Q: What does DFT-PBEsol give for Al₂PbS₄ (space group P4/nbm)?
A: The volume is 22.5 Å^3/atom.

Task: estimate the PET-OMat-S+D3(BJ) (machine-learned potential) result for calcium difluoride (space group P4₂/mnm).
Answer: volume 16.1 Å^3/atom
In experiments on CaF2 (Fm-3m), the volume is 13.59 Å³/atom (diffraction).

Q: What does SevenNet-0 (machine-learned potential) give for Cl₄Cs₂O₂Ru (space group I4/mmm)?
A: The volume is 30.4 Å^3/atom.

Q: What does DFT-HSE06 give for RhZr₈ (space group I4/mmm)?
A: The volume is 21.5 Å^3/atom.